r²SCAN gives Cu_Ir in monoclinic Sc4IrBi2 in C2/c (1 in 4) an a of 12.41 Å, a b of 11.13 Å, a c-axis length of 5.490 Å, a ⟨d<sub>NN</sub>⟩ (dopant site, 10-fold coordination) of 2.754 Å and an atomic volume change ΔΩ/Ω<sub>0</sub> of -0.870 %.

r²SCAN gives CaPdPtGe<sub>2</sub> in I-4m2 an a of 4.309 Å and a c-axis length of 10.13 Å.

r²SCAN gives Cd incorporated on the In sublattice (Cd<sub>In</sub>) (site 3 of 4) in In<sub>4</sub>Ga<sub>2</sub>AlP<sub>7</sub> in R3m (site fraction 1/12) an a of 4.031 Å, a c-axis length of 69.69 Å, a ⟨d<sub>NN</sub>⟩ (dopant site, 4-fold coordination) of 2.519 Å and an atomic volume change ΔΩ/Ω<sub>0</sub> of -0.173 %.

r²SCAN predicts that Cd incorporated on the Pd sublattice (Cd<sub>Pd</sub>) in Sc<sub>4</sub>PdNi<sub>2</sub>Cu in R-3m (site fraction 1/4) has an a of 4.556 Å, a c-axis length of 22.35 Å, a ⟨d<sub>NN</sub>⟩ (dopant site, 8-fold coordination) of 2.878 Å and an atomic volume change ΔΩ/Ω<sub>0</sub> of 1.318 %.

GGA-PBEsol gives InGaPSb in P3m1 an a of 4.199 Å, a c-axis length of 7.067 Å, a crystal density of 5.191 g/cm3, a mean nearest-neighbour distance of 2.550 Å and a minimum nearest-neighbour distance of 2.503 Å.

r²SCAN predicts that Fe incorporated on the Mn sublattice (Fe<sub>Mn</sub>) in CrMnPd<sub>6</sub> in P4/mmm (site fraction 1/4) has an a of 3.888 Å, a c-axis length of 7.793 Å, a ⟨d<sub>NN</sub>⟩ (dopant site, 12-fold coordination) of 2.736 Å and an atomic volume change ΔΩ/Ω<sub>0</sub> of -0.432 %.

r²SCAN predicts that YZrN2 in P4/mmm has an a of 3.344 Å, a c-axis length of 4.717 Å, a crystal density of 6.553 g/cm3, a mean nearest-neighbour distance of 2.358 Å and a minimum nearest-neighbour distance of 2.358 Å.

GGA-PBEsol predicts that InNbO<sub>4</sub> in P2/c has an a of 4.851 Å, a b of 5.797 Å, a c-axis length of 5.145 Å, a crystal density of 6.238 g/cm3, a mean nearest-neighbour distance of 1.954 Å and a β angle of the conventional unit cell of 91.01 °. Experiment gives it a = 4.836, b = 5.771, c = 5.144 Å (powder X-ray diffraction, on the paper's own axes).